When Ti2TaNbC4 (space group P2/m) is calculated with DFT (r2SCAN), the E_form is -0.93 eV/atom.
Measurements on BiVO4 (Pbcn) find a volume of 13.46 Å³/atom (diffraction). We ran r2SCAN+D3(BJ) on tetragonal scheelite BiVO4 and found that its cell volume per atom is 12.6 Å^3/atom.